Calculated properties

Q: What does r2SCAN+D4 give for a neutral Al vacancy in In3AlP3As (space group Pmm2) (32-atom cell) (remark: doubtful: the moment doesn't fit the electron count, so bands are partly filled on this k-mesh)?
A: The calculated width of the largest electronic gap close to EF is 0.883 eV and the calculated gap between the highest occupied and lowest unoccupied levels is 0.000 eV.

Q: What does LAK give for LaScAl4 (space group F-43m)?
A: The N(E) within ~0.4 eV of EF is 0.542 states/eV per atom.

Task: estimate the r2SCAN result for As substituting for Nb in Nb3Te (space group Pm-3n) (2.08% As).
Answer: N(E) within ~0.4 eV of EF 0.523 states/eV per atom

Q: What does sX-LDA give for cadmium telluride (space group Pnma, No. 62)?
A: The calculated smallest valence-to-conduction band gap at the same k-point is 1.338 eV.
In experiments on CdTe (F-43m), the band gap is 1.49 eV (300 K).

Q: What does HSE06 give for the (100) surface of Hf2Al (space group I4/mcm) (6.8 Å film)?
A: The calculated E_gap is 0.0 eV.

Task: estimate the PBEsol result for Eu substituting for La in rhombohedral LaGaO3 (space group R-3c) (1 in 8).
Answer: calculated width of the largest electronic gap close to EF 3.506 eV and calculated gap between the highest occupied and lowest unoccupied levels 0.000 eV
In experiments on undoped LaGaO3 (Pnma), the band gap is 4.4 eV.

Task: estimate the r2SCAN result for gold replacing ruthenium in RuIrCo (space group I4mm, No. 107) (substituted fraction x = 1/9).
Answer: lattice parameter along the a axis 2.684 angstrom, length of lattice vector c 10.90 angstrom, mean dopant–neighbour distance over the 12 closest atoms 2.711 angstrom and volume change per atom 1.332 %

Q: What does PBEsol give for CoCu6Al (space group R-3m)?
A: The N(E) within ~0.2 eV of EF is 0.725 states/eV per atom, the spin polarisation in the vicinity of the Fermi level is -52.27 %, the elastic constant C11 is 280.9 GPa, the elastic constant C12 is 118.4 GPa, the elastic constant C13 is 87.00 GPa and the elastic constant C33 is 310.1 GPa.

Q: What does r2SCAN+rVV10 give for a neutral niobium-on-hafnium antisite in AlHfNbO6 (space group P42nm, No. 102) (36-atom simulation cell)?
A: The total magnetic moment per cell is 1 μB and the largest on-site spin moment is 0.301 μB.

Q: What does r2SCAN+rVV10 give for Cs2TlTiCl6 (space group R-3, No. 148)?
A: The largest on-site spin moment is 0.870 μB.

Q: What does PBEsol give for a neutral Hg interstitial in CdHg6Te7 (space group R3m) (42-atom cell) (remark: doubtful)?
A: The total magnetic moment per cell is 0.162 μB and the largest on-site spin moment is 0.032 μB.

Task: estimate the TM result for Sc2HfO5 (space group Cmcm, No. 63).
Answer: calculated E_gap 4.8 eV

Q: What does rMS-RPBEl give for a W2Ga2Al7(010) slab (space group C2/m, No. 12) (4.1 Å thick film)?
A: The N(E) within ~0.2 eV of EF is 0.804 states/eV per atom.

Task: estimate the PET-MAD-S 1.6 (machine-learned potential) result for a neutral Si vacancy (site 5 of 6) in SnSi3C2Ge2 (space group Pm) (32-atom cell, from the pure elements).
Answer: formation enthalpy 2.5 eV

Q: What does r2SCAN+rVV10 give for silicon replacing gallium (site 1 of 2) in MnRu4FeGa2 (space group P4/mmm, No. 123) (substituted fraction x = 1/8)?
A: The N(E) within ~0.4 eV of EF is 0.594 states/eV per atom, the total magnetic moment per cell is 22.37 μB and the largest on-site spin moment is 3.132 μB.

Q: What does r2SCAN+rVV10 give for Sr substituting for Ba in BaPdNiO4 (space group Imma) (1 in 4)?
A: The calculated width of the largest electronic gap close to EF is 0.394 eV and the calculated gap between the highest occupied and lowest unoccupied levels is 0.394 eV.

Task: estimate the r2SCAN+SOC result for a CsVCl6(110) slab (space group F-43m, No. 216) (17.7 Å thick film) (remark: doubtful: it includes the strain energy of another functional's geometry).
Answer: surface formation energy 0.1 J/m^2

Task: estimate the HSE12 result for fluorine replacing oxygen (site 3 of 6) in BaV3O8 (space group P21/m, No. 11) (substituted fraction x = 1/32).
Answer: calculated gap between the highest occupied and lowest unoccupied levels 3.174 eV, total magnetic moment per cell 5 μB and largest on-site spin moment 0.778 μB

Q: What does v2-sregTM give for Ta4Fe15NiRh4 (space group R3m, No. 160)?
A: The N(E) within ~0.4 eV of EF is 0.925 states/eV per atom, the spin polarisation in the vicinity of the Fermi level is -15.37 % and the largest on-site spin moment is 1.949 μB.

Task: estimate the HSE06 result for a neutral ruthenium-on-copper antisite (site 3 of 3) in RuCu3Zn4 (space group P4/mmm, No. 123) (32-atom simulation cell).
Answer: N(E) within ~0.4 eV of EF 0.278 states/eV per atom

Q: What does PBEsol give for the (100) surface of AuGa (space group Pnma) (6.1 Å film)?
A: The N(E) within ~0.2 eV of EF is 0.355 states/eV per atom.

Q: What does HSE06 give for MgHf2Ga9 (space group P4/mmm, No. 123)?
A: The N(E) within ~0.4 eV of EF is 0.339 states/eV per atom.

Q: What does MACE-MPA-0 (machine-learned potential) give for the (11-20) surface of Li3CuCl4 (space group R3m) (5.7 Å film)?
A: The surface formation energy is 0.2 J/m^2.

Q: What does vdW-DF-cx give for a (110)-oriented slab of Ti2ZnGe3 (slab thickness of about 8 Å, surface indexed in the ordered cell)?
A: The WF is 4.1 eV.

Task: estimate the PBEsol result for an In2Ga2P3As(010) slab (space group Cm, No. 8) (6.0 Å thick film).
Answer: calculated E_gap 1.0 eV

Task: estimate the PBEsol result for Mn2Fe3Al3 (space group Immm, No. 71).
Answer: lowest zone-center optical phonon frequency (negative if imaginary) 129.4 cm⁻¹

Task: estimate the PBEsol result for a neutral Se vacancy (site 2 of 2) in Sc4Se3S (space group Cmmm) (32-atom cell, from the pure elements).
Answer: formation enthalpy 3.7 eV

Task: estimate the PBEsol result for Mg3Sc6O (space group R-3m, No. 166).
Answer: N(E) within ~0.4 eV of EF 1.293 states/eV per atom

Task: estimate the HSEsol result for Na2UI6 (space group R-3, No. 148).
Answer: largest on-site spin moment 2.053 μB

Task: estimate the LDA result for a neutral In vacancy in Ir7In (space group Fm-3m) (32-atom cell) (remark: doubtful).
Answer: N(E) within ~0.4 eV of EF 0.857 states/eV per atom

Q: What does r2SCAN give for Zr2MgTi5Ru4 (space group I4/mmm, No. 139) (pair in the middle configuration)?
A: The N(E) within ~0.4 eV of EF is 0.669 states/eV per atom and the defect–defect interaction energy (negative if attractive) is -0.026 eV.

Task: estimate the PBEsol result for Te substituting for Se in Zn4S3Se (space group P63mc) (1 in 6).
Answer: calculated width of the largest electronic gap close to EF 1.114 eV and calculated gap between the highest occupied and lowest unoccupied levels 1.114 eV